Calculated properties

| Formula | Symmetry | System | Method | Remark | Atomic volume [Å^3/atom] | measured |
|---|---|---|---|---|---|---|
| TiSnTaS<sub>6</sub> | P3m1 | under uniaxial strain of +0.5% in the [11-20] direction | r²SCAN+D3(BJ) | - | 21 | - |
| GeBi<sub>2</sub>S<sub>2</sub>Te<sub>2</sub> | Pmm2 | P = 0.5 GPa | HSE | - | 31 | - |
| TaNbIr6 | P-6m2 | +4.5% biaxial strain in the (0001) plane | TM | - | 16 | - |
| Ti<sub>5</sub>NbCo<sub>6</sub> | Immm | - | BLYP | - | 14 | - |
| CrSn2O6 | P42/mnm | -2.4% uniaxial strain along [110] | MACE-MPA-0 (machine-learned potential) | - | 12 | - |
| AlGaO<sub>3</sub> | C2/c | -0.8% isotropic strain within the (001) plane | PET-OMAD-S (machine-learned potential) | - | 10 | - |
| C<sub>16</sub>H<sub>15</sub> | P-1 | P = 2 GPa | HSE06+D3(BJ) | doubtful: the cell isn't fully relaxed | 8 | - |
| carborundum | P3m1 | - | r²SCAN | - | 10 | SiC (R3m): volume 10.34 Å³/atom (diffraction) |
| Al<sub>4</sub>ZrNbO<sub>10</sub> | Amm2 | - | GGA-PBEsol | - | 11 | - |
| In<sub>2</sub>Ga<sub>3</sub>AlAs<sub>6</sub> | C222 | -1.5% isotropic strain within the (001) plane | r²SCAN | - | 24 | - |
| RbTlSc<sub>2</sub>Se<sub>4</sub> | P-6m2 | - | SevenNet-0 (machine-learned potential) | - | 27 | - |
| Cd2GeSe4 | Ama2 | - | r²SCAN | - | 28 | - |
| 2H-niobium(IV) sulfide | - | - | DFT-LDA | - | 18 | - |
| Sn<sub>8</sub>GeSi<sub>7</sub> | P-4 | - | PET-OMat-S (machine-learned potential) | - | 28 | - |
| Pb<sub>2</sub>Cd<sub>2</sub>SnSe<sub>5</sub> | P-1 | P = 2 GPa | r²SCAN | - | 26 | - |
| Bi<sub>8</sub>Te<sub>3</sub> | R-3m | under uniaxial strain of -2% in the [0001] direction | SCAN+rVV10 | - | 34 | - |
| BaRu2SiP | I4mm | - | HSE | - | 20 | - |
| Ti<sub>2</sub>W<sub>3</sub>Ni | C2 | P = 8 GPa | HSE | - | 15 | - |
| manganese(II) hydride | I4/mmm | - | rVV10 | not the ground state | 6 | - |
| PtZn<sub>2</sub>Ga | P6<sub>3</sub>/mmc | - | GGA-PBEsol | - | 15 | - |
| Al2SSe2 | I41md | at 1 GPa | MACE-MPA-0+D3(BJ) (machine-learned potential) | - | 25 | - |
| ScAgZnAl | F-43m | - | HSE | - | 17 | - |
| Au<sub>3</sub>NbTe<sub>4</sub> | P-42m | - | SevenNet-0 (machine-learned potential) | - | 30 | - |
| Ba<sub>2</sub>InBi<sub>5</sub> | I4mm | - | HSE | - | 34 | - |